Formula, Space group, System, Theory, Remark, Atomic volume [Å³ per atom], lab value
BaSmFe2O5, P4/mmm, -, DFT (r2SCAN), -, 13.1, -
CsAuSe₂, P4/mbm, P = 1 GPa, MACE-MPA-0+D3(BJ) (machine-learned potential), -, 30.9, -
NbMn2Ga, Fm-3m, no spin, DFT (PBEsol), -, 12.8, -
Pd₄Cu₃Sn₂, C2/m, biaxially strained by -1% in the (100) plane, HISS, -, 14.8, -
ordered Si₀.₅Ge₀.₅, I4̄m2, -, DFT (r2SCAN), -, 16.9, -
beta-BiFeO3, Pnma, -, PET-OMat-S (machine-learned potential), not the ground state, 12.4, BiFeO3 (R3c): volume 12.48 Å³/atom (diffraction)
Cu₃Ga, Fm3̄m, -, LAK, -, 12.8, -
MgSc₃Se, Cmcm, -, SevenNet-l3i5 (machine-learned potential), doubtful: it relaxed to a cell whose proportions differ from the given one's by over 8%, 22.9, -
BaSb₃, P2₁/c, biaxially strained by -3.6% in the (001) plane, hybrid DFT (HSE06), -, 35.3, -
Mn₃AsCl₂Br, Pm, biaxially strained by -0.5% in the (010) plane, SevenNet-0 (machine-learned potential), -, 28.3, -
Ca2Nb2O7, C2/m, -2% biaxial strain in the (001) plane, DFT (PBEsol), -, 15.6, "unstrained Ca2Nb2O7 (Pna21): volume 12.73 Å³/atom (293 K, diffraction)"
U₂OsC₂, I4/mmm, -, DFT (LDA), -, 14.2, -